Simulation summary

| Crystal | Symmetry | System | measured | Functional | Remark | Result |
|---|---|---|---|---|---|---|
| ilmenite-type MgGeO3 | R-3 | - | volume = 9.67 Å³/atom (diffraction) | PBEsol+D3(BJ) | - | V/N 9.8 Å3/atom |
| SrPt3P | I4mm | - | - | WC | - | electronic DOS in a window of about ±0.2 eV centered on the Fermi energy 0.710 states/eV per atom |
| Ir2PdCd3 | Cmmm | - | - | hybrid DFT (HSE06) | - | electronic DOS in a window of about ±0.2 eV centered on the Fermi energy 0.342 states/eV per atom |
| MgHf3N4 | Pm-3m | - | - | DFT (r2SCAN) | - | bulk modulus B 268 GPa |
| ZnGa2Te2Se2 | C2 | - | - | DFT (PBEsol) | doubtful | mean high-frequency relative permittivity 9.658; long-wavelength refractive index n∞ averaged over polarisation directions 3.108 |
| HfSi5C6 | R3 | - | - | DFT (r2SCAN) | - | enthalpy of formation -0.26 eV/atom |
| Ir2Ni | P-3m1 | uniaxially strained by -2% along [11-20] | - | DFT (r2SCAN) | - | lowest optical phonon frequency at Γ (imaginary shown as negative) 94.05 cm^-1 |
| Nb4GaC2P | P-6m2 | - | - | DFT (r2SCAN) | - | electronic DOS in a window of about ±0.2 eV centered on the Fermi energy 0.357 states/eV per atom |
| HfTi2SiO8 | Cmm2 | under 6 GPa | - | hybrid DFT (HSE06) | - | unit-cell parameter a 6.336 Å; lattice parameter b 6.398 Å; lattice constant c 5.893 Å; calculated density 5.982 g/cm^3; mean NN distance 1.853 Å; minimum first-shell coordination distance d_min of Ti 1.903 Å |
| Li2Zn3Al | R-3m | - | - | DFT (r2SCAN) | - | unit-cell parameter a 5.118 Å; lattice constant c 12.54 Å; calculated density 4.151 g/cm^3; mean NN distance 2.705 Å; mean nearest-neighbour (NN) distance of lithium for a coordination number of 16 3.034 Å |
| VHfMoC3 | P-3m1 | - | - | r2SCAN+SOC | - | enthalpy of formation -0.52 eV/atom |
| Ga5P2AsSb2 | I-4m2 | - | - | DFT (r2SCAN) | without LO-TO splitting | highest Γ-point phonon frequency 348 cm^-1 |
| Y3Bi5O4 | C2 | same cell size and shape as Y3Sc5O4 | - | DFT (r2SCAN) | without LO-TO splitting | highest Γ-point phonon frequency 575 cm^-1 |
| Rb2OsO2F4 | C2/m | - | - | DFT-LDA | doubtful: it includes the strain energy of another functional's geometry | enthalpy of formation -2.24 eV/atom |
| Sr2MgIn3 | Cm | - | - | DFT (PBEsol) | - | θD from the mean sound velocity 229.8 K |
| TlInS | P3m1 | - | - | SCAN+rVV10 | - | V/N 27.2 Å3/atom |